First-principles data

BaSiSe₃ (space group C2/m), arsenic substituting for selenium (3-fold site), 16.7% As doping by DFT (r2SCAN) → length of lattice vector a 10.80 angstrom, unit-cell edge length b 9.403 angstrom, lattice constant c 5.584 angstrom, ⟨d_NN⟩ (dopant site, 2-fold coordination) 2.366 angstrom, change in cell volume per atom -2.845 %
SrNiSnGe₂ (space group I4mm) by DFT (r2SCAN) → length of lattice vector a 4.523 angstrom, lattice constant c 10.22 angstrom
D019 Fe₃Ge by DFT (PBEsol) → length of lattice vector a 5.057 angstrom, lattice constant c 4.144 angstrom, calculated density 8.689 g/cc, average nearest-neighbour interatomic distance 2.482 angstrom, shortest nearest-neighbor distance 2.467 angstrom; vs experiment: a = 5.175, c = 4.226 Å
NbRu2Al (space group Fm-3m), Sb substituting for Ru, 12.5% Sb by DFT (r2SCAN) → length of lattice vector a 6.240 angstrom, ⟨d_NN⟩ (dopant site, 8-fold coordination) 2.779 angstrom, change in cell volume per atom 4.194 %
TaNb₁₄Sn (space group P4/mmm) by DFT (r2SCAN) → length of lattice vector a 6.630 angstrom, lattice constant c 6.644 angstrom
InGa₂P₂Sb (space group Imm2) by DFT (r2SCAN) → length of lattice vector a 4.085 angstrom, unit-cell edge length b 4.123 angstrom, lattice constant c 17.59 angstrom
ThSi2-type yttrium disilicide (space group I4₁/amd), aluminum substituting for silicon, substitution level 1/20 by DFT (r2SCAN) → length of lattice vector a 3.999 angstrom, lattice constant c 14.47 angstrom, ⟨d_NN⟩ (dopant site, 3-fold coordination) 2.391 angstrom, change in cell volume per atom 0.568 %
MgPt₂Pd₈ (space group P1̄) by DFT (r2SCAN) → length of lattice vector a 3.933 angstrom, unit-cell edge length b 6.164 angstrom, lattice constant c 7.324 angstrom
Ca2TeCl2 (space group P-3m1) by DFT (r2SCAN) → length of lattice vector a 4.488 angstrom, calculated density 3.277 g/cc, average nearest-neighbour interatomic distance 2.889 angstrom, shortest nearest-neighbor distance 2.810 angstrom
Hf2Ga2Al (space group P4/mbm) by DFT (r2SCAN) → length of lattice vector a 6.639 angstrom, lattice constant c 4.016 angstrom
In₄Ga₂Te₃Se₃ (space group P3m1), phosphorus substituting for tellurium (site 3 of 3), substitution level 1/9 by r2SCAN+D3(BJ) → length of lattice vector a 4.087 angstrom, lattice constant c 25.08 angstrom, ⟨d_NN⟩ (dopant site, 3-fold coordination) 2.486 angstrom, change in cell volume per atom -2.038 %
Pd5Al3 (space group Pbam), Cd substituting for Pd (next to 6 Al and 7 Pd), 5% Cd by DFT (r2SCAN) → length of lattice vector a 5.410 angstrom, unit-cell edge length b 10.58 angstrom, lattice constant c 4.056 angstrom, ⟨d_NN⟩ (dopant site, 13-fold coordination) 2.837 angstrom, change in cell volume per atom 1.537 %
TiVPt₆ (space group P4/mmm), tantalum substituting for vanadium, substitution level 1/4 by DFT (r2SCAN) → length of lattice vector a 3.924 angstrom, lattice constant c 7.840 angstrom, ⟨d_NN⟩ (dopant site, 12-fold coordination) 2.774 angstrom, change in cell volume per atom 0.832 %
RbK2SbBr6 (space group R3) by DFT (PBEsol) → length of lattice vector a 8.068 angstrom, lattice constant c 20.76 angstrom
InSbSeTe₂ (space group R3̄m) by HSE06+D3 → length of lattice vector a 4.176 angstrom, lattice constant c 59.80 angstrom, calculated density 6.296 g/cc, average nearest-neighbour interatomic distance 2.913 angstrom, avg. interlayer spacing 9.967 angstrom
scheelite-type gadolinium vanadate, sulfur substituting for oxygen, substitution level 1/16 by DFT (PBEsol) → length of lattice vector a 5.118 angstrom, lattice constant c 11.47 angstrom, average nearest-neighbor distance at the doped site 2.116 angstrom, change in cell volume per atom 4.495 %
indium antimonide, calcium substituting for indium, substitution level 1/16 by DFT (PBEsol) → length of lattice vector a 6.551 angstrom, ⟨d_NN⟩ (dopant site, 4-fold coordination) 3.001 angstrom, change in cell volume per atom 1.217 %
χ-WCo₃, aluminum substituting for tungsten, substitution level 1/6 by DFT (PBEsol) → length of lattice vector a 5.029 angstrom, lattice constant c 4.041 angstrom, ⟨d_NN⟩ (dopant site, 12-fold coordination) 2.520 angstrom, change in cell volume per atom -0.747 %
CaMgTi₂O₆ (space group R3), silver substituting for magnesium, substitution level 1/4 by DFT (r2SCAN) → length of lattice vector a 5.200 angstrom, lattice constant c 14.49 angstrom, ⟨d_NN⟩ (dopant site, 6-fold coordination) 2.255 angstrom, change in cell volume per atom 2.154 %
HfB12 (space group Fm-3m), Ga substituting for B, 2.08% Ga by DFT (r2SCAN) → length of lattice vector a 7.447 angstrom, ⟨d_NN⟩ (dopant site, 5-fold coordination) 2.019 angstrom, change in cell volume per atom 3.054 %
rock-salt PbTe (space group Fm-3m), Mg substituting for Pb, 1 in 16 by DFT (r2SCAN) → length of lattice vector a 6.506 angstrom, ⟨d_NN⟩ (dopant site, 6-fold coordination) 3.105 angstrom, change in cell volume per atom -1.354 %
wolframite-type magnesium tungstate, cadmium substituting for tungsten, substitution level 1/4 by DFT (r2SCAN) → length of lattice vector a 4.667 angstrom, unit-cell edge length b 5.736 angstrom, lattice constant c 5.097 angstrom, ⟨d_NN⟩ (dopant site, 6-fold coordination) 2.153 angstrom, change in cell volume per atom 4.061 %
potassium hexachloromanganate(II) (space group Im3̄m), iodine substituting for chlorine, substitution level 1/18 by DFT (r2SCAN) → length of lattice vector a 8.914 angstrom, average nearest-neighbor distance at the doped site 2.890 angstrom, change in cell volume per atom 1.130 %
Y₂LuScO₆ (space group P6̄m2), nitrogen substituting for oxygen (next to 3 Lu), substitution level 1/18 by DFT (r2SCAN) → length of lattice vector a 3.629 angstrom, lattice constant c 12.40 angstrom, ⟨d_NN⟩ (dopant site, 3-fold coordination) 2.140 angstrom, change in cell volume per atom 0.529 %